DFT (PBEsol) predicts that PbHg2SeTe2 (space group I4/mmm) has a second-order elastic constant C33 of 76.00 GPa, a second-order elastic constant C44 of 13.27 GPa, a polycrystalline Poisson's ratio ν (Hill average) of 0.338, an aggregate compressional wave velocity V_P of 2.918 km s⁻¹, a speed of sound (shear waves, polycrystal) of 1.444 km s⁻¹ and an elastic Debye temperature θ_D of 159.9 K.
PBEsol+DMFT gives ZrMnGaC (space group P-6m2) a largest lasting magnetic moment of any d shell in the paramagnetic regime of 0.968 μB, a maximum equal-time d-shell moment of 2.135 μB and a quasiparticle mass renormalization of 1.911.
DFT (PBEsol) predicts that TiTa₂Ge₂ (space group P4/mbm, tetragonal) has a volume of 16.0 Å^3/atom.
DFT (PBEsol) gives MnFeHfSi₂ (space group I-4m2, tetragonal) a net magnetization of 0.59 Bohr magnetons per atom.
HSE06 hybrid DFT gives CaMgW4O10 (space group Amm2) (on the lattice of CaMgV4O10) a mean density of states in a window of roughly ±0.4 eV centred on E_F of 0.130 states/eV per atom.
r2SCAN meta-GGA predicts that Hf₄CB (space group I4₁md, tetragonal) (at the lattice parameters of Hf₄CN) has a mean density of states in a window of roughly ±0.4 eV centred on E_F of 0.663 states/eV per atom.
PET-MAD-S 1.6 (machine-learned potential) predicts that AgCu₂Cl₄ (space group P-42m, tetragonal) has a K_0 of 22 GPa.
DFT (PBEsol) predicts that MgHgZn₃Te₅ (space group Imm2, orthorhombic) has a calculated minimum direct energy gap of 0.786 eV.
DFT (PBEsol) gives calcium arsenide (space group P6₃/mmc, hexagonal) a second-order elastic constant C13 of 22.05 GPa, a second-order elastic constant C33 of 57.52 GPa, a second-order elastic constant C44 of 17.39 GPa, a median of the energy distribution of optical transitions of 3.694 eV, a polycrystalline Poisson's ratio ν (Hill average) of 0.320 and an aggregate compressional wave velocity V_P of 4.574 km s⁻¹.
DFT (PBEsol) gives Co₂PtNi (space group P4/mmm, tetragonal) ((001) plane strained biaxially by -2.4%, remaining dimensions unchanged) a ⟨d_NN⟩ of 2.470 Å, a shortest bond length from Pt to its first coordination sphere of 2.470 Å and a d_max from Pt to its first coordination shell of 2.527 Å.
DFT-LDA predicts that Cr₂FeGaN (space group P4/mmm, tetragonal) has a net magnetization of 0.51 Bohr magnetons per atom.
MS-PBEl predicts that ordered Ta₀.₅Nb₀.₅S₂ (space group Cm, monoclinic) (remark: doubtful: it includes the strain energy of another functional's geometry) has an E_form of -0.97 eV/atom.
PET-OMat-S (machine-learned potential) predicts that V₃GaC (space group Pm-3m, cubic) (remark: without LO-TO splitting) has a highest phonon wavenumber at q = 0 (without LO–TO splitting) of 750 1/cm.
r2SCAN-L predicts that Au₃In₂ (space group R-3m, rhombohedral) has an E_form of -0.15 eV/atom.
DFT-LDA gives C₆H₂₈N₆S₆Pb₂ (space group P-1, triclinic) a calculated energy band gap of 1.88 eV.
MACE-MPA-0 (machine-learned potential) gives Co₃Ni₃Ge₂Si₄ (space group Pm, monoclinic) (+2.25% shear deformation between [100] and [010]) a total energy per atom referenced to zero strain of 1.744 meV/atom and a shear component of the stress tensor of 2.077 GPa.
r2SCAN meta-GGA gives rhombohedral Lu₆MoO₁₂ a volume of 12.8 Å^3/atom.
DFT (PBEsol) predicts that CuPt₄Ni₃ (space group I4/mmm, tetragonal) has a second-order elastic constant C13 of 199.8 GPa, a second-order elastic constant C33 of 295.1 GPa, a second-order elastic constant C44 of 125.7 GPa, a maximum site-projected spin moment of 0.705 μB, a polycrystalline Poisson's ratio ν (Hill average) of 0.328 and an aggregate compressional wave velocity V_P of 4.747 km s⁻¹.
LDA (VWN) gives Fe₆AlGe (space group P-6m2, hexagonal) (AFM, alternating (0001) planes) (remark: doubtful: it includes the strain energy of another functional's geometry) a relative energy vs. the run started from ferromagnetic order of 48.83 meV per Fe atom.
PET-OMAD-S (machine-learned potential) predicts that Mg₂GeSiN₄ (space group I-4, tetragonal) has an E_form of -0.98 eV/atom.
PBEsol+DMFT predicts that CoPd₂Ni₆ (space group C2/m, monoclinic) has a calculated energy band gap of 0.00 eV.
DFT (PBEsol) gives Au2Pb5 (space group R-3m) a mean density of states in a window of roughly ±0.2 eV centred on E_F of 0.522 states/eV per atom, a G_Hill of 8.20 GPa, an isotropic Young's modulus in the Voigt–Reuss–Hill (VRH) scheme of 23.48 GPa, a second-order elastic constant C11 of 66.36 GPa, a second-order elastic constant C12 of 50.55 GPa and a second-order elastic constant C13 of 53.54 GPa.
PBEsol+U gives Sc₂Ir₃PdSi₄ (space group P-4m2, tetragonal) (at the lattice parameters of La₂Ir₃PdSi₄) a mean density of states in a window of roughly ±0.2 eV centred on E_F of 0.556 states/eV per atom.
DFT-LDA gives NiAl3 (space group Pmmm) (+1.6% biaxial strain in the (001) plane, other dimensions held) a mean density of states in a window of roughly ±0.2 eV centred on E_F of 0.394 states/eV per atom, an average v_F of 7.818 10⁵ m/s, a total energy per atom referenced to zero strain of 5.866 meV/atom and an average in-plane normal stress (+ tensile, − compressive) of 4.152 GPa.
DFT-LDA gives cyclododecasulfur (sulfur) ((001) plane strained biaxially by +3%, remaining dimensions unchanged) a calculated minimum direct energy gap of 2.325 eV.
In the lab, N2 (Pa-3) shows an optical gap of 8.5 eV (film, 6 K, VUV absorption). r2SCANh predicts that nitrogen (space group P-1, triclinic) (+1.5% strain along [010], no Poisson relaxation) has a calculated energy band gap of 8.44 eV.
DFT (PBEsol) predicts that Ba₄BiI₅ (space group Immm, orthorhombic) (+3.38% shear deformation between [010] and [001]) has a directionally averaged hole effective mass (harmonic mean) of 0.504 m₀, a total energy per atom referenced to zero strain of 0.667 meV/atom and a shear component of the stress tensor of 0.134 GPa.
rev-vdW-DF2 predicts that ordered CaIn₀.₈Al₀.₂ (space group P4/mmm, tetragonal) has a mean density of states in a window of roughly ±0.2 eV centred on E_F of 0.458 states/eV per atom.
PET-OMat-S (machine-learned potential) predicts that Zr₂IrNi (space group Amm2, orthorhombic) has a G_Hill of 38.62 GPa, an isotropic Young's modulus in the Voigt–Reuss–Hill (VRH) scheme of 107.0 GPa, a polycrystalline Poisson's ratio ν (Hill average) of 0.385, an aggregate compressional wave velocity V_P of 4.521 km s⁻¹, a speed of sound (shear waves, polycrystal) of 1.955 km s⁻¹ and an elastic Debye temperature θ_D of 251.8 K.
PBEsol+U+SOC gives ErOH (space group F-43m, cubic) a directionally averaged hole effective mass (harmonic mean) of 1.563 m₀, a maximum site-projected spin moment of 2.836 μB and a maximum on-site orbital magnetic moment (absolute value) of 3.571 μB.
WC gives TiGa₂ (space group Cmmm, orthorhombic) (under uniaxial strain of -1.2% in the [010] direction) a calculated energy band gap of 0.00 eV.
Experimentally, InP (F-43m) has a volume of 25.27 Å³/atom (diffraction). OFR2 predicts that wurtzite InP (space group P63mc) has a volume of 25.4 Å^3/atom.